Calculated properties

Crystal	Space group	measured	Functional	Atomic volume [Å³/atom]
K4NbAlAs4	I222, orthorhombic	-	r2SCAN+rVV10	30.2
CaTa2O4	Pbcm, orthorhombic	-	r2SCAN meta-GGA	12.5
Ta3B2	P4/mbm, tetragonal	-	r2SCAN meta-GGA	12.6
NaVO3	Cmcm	NaVO3 (Cc): volume 13.74 Å³/atom (diffraction)	r2SCAN+U+rVV10	14.4
Mn2SiB2	Cmmm, orthorhombic	-	r2SCAN meta-GGA	9.1
Mg3Hf4N8	R-3m, rhombohedral	-	r2SCAN meta-GGA	12.0
B1 thallium monochloride	-	TlCl (Pm-3m): volume 29.68 Å³/atom (diffraction)	r2SCAN+rVV10	32.2
Sc6InSe2S7	C2/m	-	r2SCAN meta-GGA	23.9
Sc14Se6S15	P21/m, monoclinic	-	r2SCAN+rVV10	21.8
Mg2NiHg	Fm-3m, cubic	-	HSE06 hybrid DFT	16.9
TiTaNbMo2Tc2	Pnma, orthorhombic	-	r2SCAN meta-GGA	15.8
Y2Au2In	P4/mbm, tetragonal	-	r2SCAN meta-GGA	23.4
Tl2Cr3O12	R-3	Tl2Cr3O12 (Pbcn): volume 14.35 Å³/atom (293 K, diffraction)	r2SCAN+U	17.2
CuInGaO4	P21/m, monoclinic	-	r2SCAN meta-GGA	11.5
Sc9ThN10	Cmmm, orthorhombic	-	r2SCAN meta-GGA	12.2
ordered inverse spinel magnesium orthostannate	P4122, tetragonal	-	r2SCAN meta-GGA	11.5
WTeSe	P31c	-	rev-vdW-DF2	24.0
Mg5FeGeO8	Immm, orthorhombic	-	HSE06 hybrid DFT	10.0
MoTeO6	Pc	-	r2SCAN meta-GGA	12.3
FeSb8(BF4)7F36	Pm, monoclinic	-	r2SCAN+rVV10	12.8
copper zinc silicon selenide	P-42m, tetragonal	-	r2SCAN meta-GGA	21.1
Cd9Te7Se2	Cmc21, orthorhombic	-	r2SCAN+rVV10	33.1
La3YO6	Ia-3, cubic	-	HSE06 hybrid DFT	17.4
NiCu47Ge6	Pm	-	DFT (PBEsol)	11.7